Computed values

formula, symmetry, method, theoretical smallest direct gap [eV], measured
MgGeN2, R3m, HSE06@PBE, 1.474, "MgGeN2 (Pna21): band gap = 4.28 eV (film, optical transmittance)"